Task: estimate the WC result for rock salt GaN (110) (space group Fm-3m) (10.5 Å thin film) (remark: doubtful: it includes the strain energy of another functional's geometry).
Answer: γ_surf 1.93 J m⁻²

Q: What does HSE06 give for Sc3Rh2 (0001) (space group P-3m1) (11.0 Å thin film)?
A: The computed VBM–CBM gap is 0.00 eV.

Task: estimate the PET-OMAD-S+D3(BJ) (machine-learned potential) result for Sr substituting for Ba in BaP3 (space group P21/c) (1 in 8).
Answer: energy of substitution 0.21 eV

Q: What does mBEEF give for CoO8Cl2 (space group R-3)?
A: The maximum site-projected spin moment is 2.692 μ_B.

Q: What does r2SCAN give for Mg2Fe3P (space group R-3m) (remark: not the ground state)?
A: The electronic density of states near the Fermi level (within about 0.4 eV) is 0.643 states/eV per atom, the spin polarization near E_F is -39.18 % and the maximum site-projected spin moment is 2.277 μ_B.

Q: What does LDA give for Ni3Sn-type La3Al (0001) (space group P63/mmc) (10.7 Å thin film) (remark: doubtful: it includes the strain energy of another functional's geometry)?
A: The γ_surf is 0.98 J m⁻².

Task: estimate the HSE06 result for La3NdS4F4 (space group I4mm).
Answer: maximum site-projected spin moment 2.845 μ_B

Task: estimate the PBEsol+DMFT result for Mn3Pt (space group Pm-3m).
Answer: largest long-lived d-shell local moment in the paramagnetic state 1.361 μ_B and maximum instantaneous local moment of a d shell 2.450 μ_B

Task: estimate the PBEsol result for W substituting for Ta (site 1 of 2) in TaIr (space group Pmma) (1 in 12).
Answer: energy of substitution 0.57 eV

Task: estimate the SCAN+rVV10 result for the neutral Be self-interstitial (Be_i) in BeZn6S4Te3 (space group Cm) (vs. pure elements, 28 atoms/cell) (remark: doubtful: it includes the strain energy of another functional's geometry).
Answer: formation energy E_f 2.51 eV

Q: What does r2SCAN give for Li2TeS3 (001) (space group P21/c) (11.5 Å thin film)?
A: The ionization potential (IP) is 5.67 eV.

Task: estimate the MS-B86bl result for LaAs2 (001) (space group P21/c) (20.3 Å thin film).
Answer: ionization potential (IP) 3.41 eV

Task: estimate the HSE06 result for Pd2AgSb (110) (space group Fm-3m) (4.6 Å thin film).
Answer: workfunction 4.38 eV

Q: What does HSE06 give for Rb2Au2SeTe (010) (space group Amm2) (7.0 Å thin film) (remark: doubtful: the cells may differ in a second way, such as a distortion that only some of them made, so their differences needn't come from the stated change)?
A: The ionization potential (IP) is 5.02 eV.

Q: What does PBEsol give for neutral interstitial B (B_i) in HfPtCuIn (space group F-43m) (vs. pure elements, 32 atoms/cell)?
A: The formation energy E_f is 2.01 eV.

Measurements on SrS (Fm-3m) find a band gap of 4.3 eV (face-centred cubic).
Task: estimate the RS-DDH result for rock-salt SrS (space group Fm-3m).
Answer: computed widest DOS gap near the Fermi level E_F 4.035 eV and computed E_LUMO − E_HOMO 4.035 eV

Q: What does OFR2 give for Ta on the Y site (Ta_Y) (13-fold site) in Y4Ir3Au (space group P4/mmm) (6.25% Ta doping)?
A: The electronic density of states near the Fermi level (within about 0.4 eV) is 0.552 states/eV per atom.

Task: estimate the HSE06 result for NbPdSi (110) (space group Pnma) (6.5 Å thin film).
Answer: workfunction 4.16 eV

Q: What does r2SCAN give for Co2Ni6SiGe3 (space group Pm)?
A: The a-axis lattice constant is 5.026 Å, the lattice parameter b is 3.738 Å and the unit-cell edge length c is 7.171 Å.

Q: What does PET-OMat-S (machine-learned potential) give for Se on the In site (Se_In) in chalcopyrite CuInS2 (space group I-42d) (1 of 8 replaced)?
A: The energy of substitution is 2.75 eV.

Experiment gives undoped MoO3 (Pnma) a band gap of 2.8 eV (powder, diffuse reflectance).
Task: estimate the rVV10 result for In substituting for Mo in MoO3-II (space group P21/m) (1 in 8) (remark: doubtful).
Answer: computed widest DOS gap near the Fermi level E_F 1.128 eV

Q: What does HSE06 give for Y4AuCu2Zn (10-10) (space group R-3m) (5.7 Å thin film)?
A: The electronic density of states near the Fermi level (within about 0.2 eV) is 0.653 states/eV per atom.

Q: What does PET-MAD-S 1.6 (machine-learned potential) give for KTlAu2Te2 (space group P-3m1)?
A: The E_f is -0.50 eV atom⁻¹.

Task: estimate the r2SCAN+D3(BJ)-ATM+SOC result for Hf3Ti3VN7 (space group R3m) (remark: doubtful: it includes the strain energy of another functional's geometry).
Answer: E_f -1.82 eV atom⁻¹